{"formula": "orthorhombic AlInP2", "sg": "Pmc21", "case": "(010) face, 13.8 Å film", "xc": "rVV10", "electron affinity [eV]": 4.06}
{"formula": "CdSnAsP", "sg": "I212121", "xc": "r2SCAN meta-GGA", "highest zone-centre vibration of the computed cell [cm⁻¹]": 323.7, "energy of mixing from CdSnAs2 and CdSnP2 in the I-42d structure [meV/atom]": 4.275}
{"formula": "trigonal GaInSe2", "sg": "P-3m1", "case": "Cd atom occupying a Ga lattice site (Cd_Ga), under -1.2% of biaxial strain in the (0001) plane, 1 in 8", "xc": "HSE06 hybrid DFT", "theoretical gap between filled and empty levels [eV]": 0.000}
{"formula": "triclinic SnHfSe2S2", "sg": "P1", "xc": "MACE-MPA-0 (machine-learned potential)", "formation energy [eV/atom]": -0.76}
{"formula": "HfS2", "sg": "I-42d", "measured": "HfS2 (hexagonal, P-3m1): density = 6.03 g/cm³ (theoretical density)", "xc": "DFT (PBE)", "lattice constant a [Å]": 6.102, "lattice constant c [Å]": 10.48, "density [g/cm³]": 4.130, "mean distance to the nearest neighbour [Å]": 2.403, "shortest distance between two atoms [Å]": 2.403}
{"formula": "monoclinic AgSc2NaO4", "sg": "C2/m", "case": "(010) face, 6.4 Å film", "xc": "DFT-LDA", "electron affinity [eV]": 2.41}
{"formula": "zircon lutetium orthovanadate", "case": "(110) face, 7.5 Å film", "measured": "bulk LuVO4 (I41/amd): band gap = 3.87 eV (luminescence excitation spectra)", "xc": "BLYP", "theoretical band gap [eV]": 2.66}
{"formula": "rhombohedral HgCd4SSe4", "sg": "R3m", "xc": "PET-OMat-S (machine-learned potential)", "formation energy [eV/atom]": -0.54}
{"formula": "orthorhombic Al2Co3Ti", "sg": "Pmma", "case": "neutral Co on the Al site (Co_Al) (site 2 of 2), 24-atom cell, from the pure elements", "xc": "DFT (PBE)", "formation energy [eV]": 1.70}
{"formula": "tetragonal TaZr2ScO8", "sg": "I-4", "xc": "DFT (PBE)", "density [g/cm³]": 6.536, "mean distance to the nearest neighbour [Å]": 2.018, "lattice constant a [Å]": 5.091, "lattice constant c [Å]": 10.52, "mean distance from Zr to its 4 nearest neighbours [Å]": 2.140}
{"formula": "orthorhombic Mo3WSe8", "sg": "Pmm2", "case": "neutral Se vacancy (V_Se) (site 4 of 4), 24-atom cell, from the pure elements", "xc": "MACE-MPA-0 (machine-learned potential)", "remark": "doubtful: it includes the strain energy of another functional's geometry", "formation energy [eV]": 2.33}
{"formula": "rhombohedral copper aluminum ditelluride", "sg": "R3m", "xc": "RPBE", "density of states within about 0.4 eV of the Fermi level [states/eV per atom]": 0.122}